europium iron hydride Eu2FeH6 (Fm-3m) / PBEsol+U (remark: without LO-TO splitting) / highest zone-center phonon 1661 cm⁻¹
InAl3SbAs3 (P3m1), (10-10) in-plane biaxial strain of +3%, no out-of-plane cell relaxation / HSE06 hybrid DFT (remark: without LO-TO splitting) / highest zone-center phonon 350 cm⁻¹
Li2SiF6 (P-31m) / DFT (PBEsol) (remark: without LO-TO splitting) / highest zone-center phonon 687 cm⁻¹
InSb3STe5 (Pm), using the BiSb3STe5 cell parameters / r2SCAN+D3(BJ) (remark: without LO-TO splitting) / highest zone-center phonon 192 cm⁻¹
mercury selenide HgSe (P3_221), -2.25% uniaxial strain parallel to [1-100] / DFT (PBEsol) (remark: without LO-TO splitting) / highest zone-center phonon 211 cm⁻¹; vs experiment: unstrained HgSe (F-43m): highest zone-centre phonon = 132 cm⁻¹ (far-infrared reflectivity)
CoSi2N2S2 (C2/m), under 2 GPa pressure / r2SCAN+rVV10 (remark: without LO-TO splitting) / highest zone-center phonon 953 cm⁻¹
magnesium lutetium oxide MgLu3O (Pm-3m), +3% biaxial strain parallel to (111) / HISS (remark: without LO-TO splitting) / highest zone-center phonon 310 cm⁻¹
Mg2YSi2 (P4/mmm) / r2SCAN meta-GGA (remark: without LO-TO splitting) / highest zone-center phonon 486 cm⁻¹